VAu6Cu (P4/mmm) / MACE-MPA-0 (machine-learned potential) / volume per atom 17.1 Å³/atom
Au5Cu3 (I4mm), at 8 gigapascals / PBEsol / volume per atom 14.4 Å³/atom
Sr2Nb3O8 (C2/m) / r2SCAN / volume per atom 14.3 Å³/atom
ScTlS2O8 (P-3m1) / BLYP / volume per atom 17.0 Å³/atom
Ba3Be3As2PH3 (R3), +0.8% equibiaxial strain in (10-10) / PBEsol / volume per atom 17.8 Å³/atom
YZrTiNi9 (R3m), +2% equibiaxial strain in (0001) / r2SCAN / volume per atom 13.3 Å³/atom
C6H8B2O4 (P-1) / r2SCAN+D3(BJ) / volume per atom 8.7 Å³/atom; vs lab value: volume = 9.30 Å³/atom (293 K, diffraction)
ZnTe (F-43m) / PBEsol / volume per atom 27.9 Å³/atom; vs lab value: volume = 28.22 Å³/atom (diffraction)
fcc Ar (Fm-3m), at 1.5 GPa / r2SCAN+D3(BJ) / volume per atom 29.9 Å³/atom
reidite (zirconium(IV) silicate) (I41/a) / CHGNet 0.3.0 (machine-learned potential) / volume per atom 10.2 Å³/atom; vs lab value: volume = 10.09 Å³/atom (diffraction)
Ir2Sn2SeS (Pc), -2.4% equibiaxial strain in (010) / HSE06 / volume per atom 18.7 Å³/atom
MgSc2HfO6 (R3) / MS0 / volume per atom 11.6 Å³/atom
PtNb2S4Se2 (C2/m), -2.4% equibiaxial strain in (010) / r2SCAN+D3(BJ) / volume per atom 19.3 Å³/atom
HfTi2Cu4Si4 (Imm2), +1% equibiaxial strain in (010) / PBEsol / volume per atom 13.9 Å³/atom
Sc3GeN (Pm-3m), at 3 gigapascals / PET-OMat-S (machine-learned potential) / volume per atom 16.3 Å³/atom
V2CoNi2Si4 (P3m1) / HSE06 (remark: doubtful) / volume per atom 13.3 Å³/atom
Mg2Zn5S5Se2 (R3m) / r2SCAN / volume per atom 21.3 Å³/atom
K2MgPbI6 (Fm-3m) / r2SCAN / volume per atom 44.5 Å³/atom
C2H7N3S2 (P-1), at 3 gigapascals / r2SCAN+D3(BJ) / volume per atom 8.6 Å³/atom
ScV2Al4 (I4/mmm), at 8 gigapascals / PBEsol / volume per atom 14.8 Å³/atom
CdSn4Se5 (I4/mmm) / r2SCAN / volume per atom 26.7 Å³/atom
Ni4BSi (P4/mmm) / LDA / volume per atom 10.4 Å³/atom
Sr2IrPt3Tl4 (P-4m2) / PBEsol / volume per atom 23.3 Å³/atom
W2Ru4IrPt (C2), Amm2 site ordering / r2SCAN / volume per atom 14.2 Å³/atom
C28H24N2O4S4 (P-1) / r2SCAN+D3(BJ) (remark: doubtful: the cell isn't fully relaxed) / volume per atom 10.1 Å³/atom; vs lab value: volume = 10.78 Å³/atom (296 K, diffraction)
ZrRhAl5 (P4/mmm), -1.6% equibiaxial strain in (100) / SevenNet-l3i5 (machine-learned potential) / volume per atom 17.1 Å³/atom
Au3Ni4 (C2/m), magnetic moments reversed on every other (010) plane / PBEsol / volume per atom 13.2 Å³/atom
FePd4Ni4 (I4/mmm), -3% equibiaxial strain in (110) / PET-OMat-S (machine-learned potential) / volume per atom 12.6 Å³/atom
W3B4 (Immm) / HSE06 / volume per atom 9.6 Å³/atom
tantalum(V) oxide (Ta2O5) (C2/m), at 6 gigapascals / HSE06 / volume per atom 13.0 Å³/atom; vs lab value: Ta2O5 (Pmmm) at ambient pressure: volume = 12.73 Å³/atom (diffraction)
half-Heusler ErNiSb (F-43m), -1% equibiaxial strain in (110) / PBEsol / volume per atom 20.1 Å³/atom; vs lab value: unstrained ErNiSb (F-43m): volume = 20.55 Å³/atom (diffraction)
CaLuSi2 (Amm2) / r2SCAN / volume per atom 21.5 Å³/atom